Q: What does PET-OMat-S (machine-learned potential) give for a neutral Li interstitial in rutile GeO2 (P42/mnm) (24-atom cell, Ge-rich)?
A: The defect formation energy is -0.3 eV.

Task: estimate the r²SCAN result for a (100)-oriented Ni<sub>2</sub>Cu<sub>5</sub> surface (C2/m) (8.2-Å-thick slab).
Answer: work function 4.6 eV

Measurements on Bi2Te3 (R-3m) find an ionisation energy of 5.3 eV (photoemission threshold).
Task: estimate the GGA-PBE result for a sheet of bismuth telluride (R-3m) (layer count 1).
Answer: ionization potential 5.4 eV

Task: estimate the LDA result for Li<sub>2</sub>AuGe (F-43m) (remark: doubtful: the k-mesh, or the interpolation on it, may be too coarse).
Answer: near-Fermi-level density of states (DOS, window half-width ≈ 0.4 eV) 0.244 states/eV per atom

Q: What does GGA-PBE give for a (11-20)-oriented PbCdSeTe surface (R3m) (8.7-Å-thick slab)?
A: The electron affinity (EA) is 3.5 eV.

Task: estimate the GGA-PBEsol result for Ge<sub>5</sub>Si (P-3m1).
Answer: computed occupied-unoccupied gap 0.000 eV

Task: estimate the PET-OMAD-S (machine-learned potential) result for a neutral Se-site vacancy in HgCdSeTe (Pmm2) (32-site supercell, all Δμ = 0 relative to the elemental phases).
Answer: defect formation energy 1.7 eV

Q: What does GGA-PBE give for a (010)-oriented Pt<sub>2</sub>AgCu<sub>4</sub>Al<sub>3</sub> surface (Cm) (8.4-Å-thick slab)?
A: The near-Fermi-level density of states (DOS, window half-width ≈ 0.2 eV) is 0.387 states/eV per atom.

Q: What does rev-vdW-DF2 give for CoPt2NiSi4 (Pm) (under +0.5% of biaxial strain in the (001) plane (on the ordered crystal's own axes))?
A: The near-Fermi-level density of states (DOS, window half-width ≈ 0.4 eV) is 0.275 states/eV per atom.

Experimentally, bulk Bi2Te2S (R-3m) has a band gap of 0.22 eV (polycrystal, from the Seebeck coefficient against temperature).
Task: estimate the HSE06@PBE result for a sheet of Bi<sub>2</sub>Te<sub>2</sub>S (R3m) (layer count 2).
Answer: computed lowest direct bandgap 0.961 eV

Q: What does r²SCAN give for MgHgS<sub>2</sub> (P4/mmm)?
A: The near-Fermi-level density of states (DOS, window half-width ≈ 0.2 eV) is 0.189 states/eV per atom and the avg. Fermi velocity v<sub>F</sub> is 5.128 10⁵ m/s.

Task: estimate the r²SCAN result for Sb incorporated on the Ta sublattice in TaIrO<sub>4</sub> (Pmn2<sub>1</sub>) (with 12.5% antimony).
Answer: near-Fermi-level density of states (DOS, window half-width ≈ 0.4 eV) 0.237 states/eV per atom

As measured, BNbO4 (I41/amd) has a = 6.214, c = 5.476 Å (diffraction) and a density of 5.27 g/cm³ (zircon type, X-ray density).
Q: What does GGA-PBEsol give for BNbO<sub>4</sub> (I4<sub>1</sub>/amd)?
A: The a-axis lattice constant is 6.225 Å, the lattice constant c is 5.471 Å, the density is 5.255 g/cc, the average nearest-neighbor distance ⟨d<sub>NN</sub>⟩ is 1.564 Å and the mean Nb–neighbor distance (8 nearest neighbors) is 2.068 Å.

Task: estimate the revTPSS result for SiGe<sub>5</sub>N<sub>8</sub> (I-4) (remark: doubtful).
Answer: hole effective mass m<sub>h</sub>* harmonically averaged over directions 1.486 m_0

Task: estimate the GGA-PBE result for Si substituting for Al in FeAl (Pm-3m) (1 in 16).
Answer: near-Fermi-level density of states (DOS, window half-width ≈ 0.4 eV) 1.029 states/eV per atom, spin polarisation near the Fermi level -52.69 %, net spin magnetic moment per cell 9.514 Bohr magnetons and largest local spin magnetic moment μ<sub>spin</sub> 0.996 Bohr magnetons

Q: What does r²SCAN give for a neutral Ru vacancy in ThRu3B2 (P6/mmm) (36-atom cell, from the pure elements)?
A: The defect formation energy is 2.4 eV.

Task: estimate the PBE+D3(BJ) result for an atomically thin sheet of NbIr2BiS8 (Pmn2_1, No. 31) (thickness 1 layer).
Answer: computed band gap 0.2 eV

Q: What does GGA-PBE give for a (010)-oriented orthorhombic platinum silicide surface (Pnma) (3.6-Å-thick slab)?
A: The near-Fermi-level density of states (DOS, window half-width ≈ 0.2 eV) is 0.605 states/eV per atom.

Q: What does GGA-PBE give for P incorporated on the O sublattice in RbLaO<sub>2</sub> (R-3m) (1-in-14 replacement) (remark: doubtful)?
A: The largest local spin magnetic moment μ<sub>spin</sub> is 0.315 Bohr magnetons.

Q: What does GGA-PBEsol give for a neutral La vacancy in La2O3 (C2/m) (under -2.4% of biaxial strain in the (10-10) plane, 30-atom cell, O-rich) (remark: doubtful: it includes the strain energy of another functional's geometry)?
A: The defect formation energy is 3.7 eV.

Q: What does optB86b-vdW give for a sheet of 1T-hafnium disulfide (layer count 1) (remark: doubtful: it includes the strain energy of another functional's geometry)?
A: The enthalpy of formation is -1.7 eV atom⁻¹.

Task: estimate the GGA-PBEsol result for C incorporated on the N sublattice (next to 6 Zr) in HfZr<sub>2</sub>N<sub>3</sub> (P-3m1) (with 16.7% carbon).
Answer: a-axis lattice constant 3.222 Å, lattice constant c 7.888 Å, mean dopant-site bond length (CN = 6) 2.275 Å and relative variation of the volume per atom 1.469 %

Q: What does GGA-PBEsol give for Zr<sub>2</sub>TaRuO<sub>8</sub> (Imm2) (remark: doubtful)?
A: The near-Fermi-level density of states (DOS, window half-width ≈ 0.4 eV) is 0.298 states/eV per atom and the spin polarisation near the Fermi level is -68.32 %.

Task: estimate the GGA-PBEsol result for InAlPAs (P3m1).
Answer: a-axis lattice constant 4.063 Å, lattice constant c 6.720 Å, density 4.281 g/cc, average nearest-neighbor distance ⟨d<sub>NN</sub>⟩ 2.472 Å and shortest interatomic distance 2.443 Å

Task: estimate the PBE+D3 result for Mg3Zn2O5 (C2/m).
Answer: average electron effective mass 0.27 m_0

Task: estimate the GGA-PBE result for a neutral S-site vacancy (site 3 of 5) in Cd<sub>4</sub>Zn<sub>2</sub>S<sub>5</sub>Se (P1) (24-site supercell, all Δμ = 0 relative to the elemental phases).
Answer: defect formation energy 2.4 eV

Q: What does GGA-PBE give for In5AlN2Sb4 (Pm)?
A: The computed band gap is 0.0 eV.

In experiments on the (111) surface of TiPt3 (Pm-3m), the work function is 5.02 eV (single crystal, (111) face, ultraviolet photoelectron spectroscopy).
Q: What does r2SCAN+SOC give for a (111)-oriented L12 TiPt<sub>3</sub> surface (13.5-Å-thick slab)?
A: The work function is 5.3 eV.

Experiment gives bulk InTe (tetragonal TlSe-type, I4/mcm) a band gap of 0.4 eV (77 K, scanning tunnelling spectroscopy).
Task: estimate the HSEsol result for a (100)-oriented tetragonal indium monotelluride surface (I4/mcm) (8.6-Å-thick slab).
Answer: computed lowest direct bandgap 1.074 eV

Experiment gives the (110) surface of GaP (F-43m) a surface energy of 0.94 J/m² ((110) face, fracture energy, fracture experiments).
Task: estimate the LDA result for a (110)-oriented cubic gallium phosphide surface (9.6-Å-thick slab).
Answer: specific surface energy 1.0 J m-2

Task: estimate the GGA-PBE result for RbKZn2F6 (Fm-3m).
Answer: enthalpy of formation -2.5 eV atom⁻¹

Q: What does GGA-PBEsol give for TiCrN<sub>2</sub> (P4/mmm)?
A: The enthalpy of formation is -1.3 eV atom⁻¹.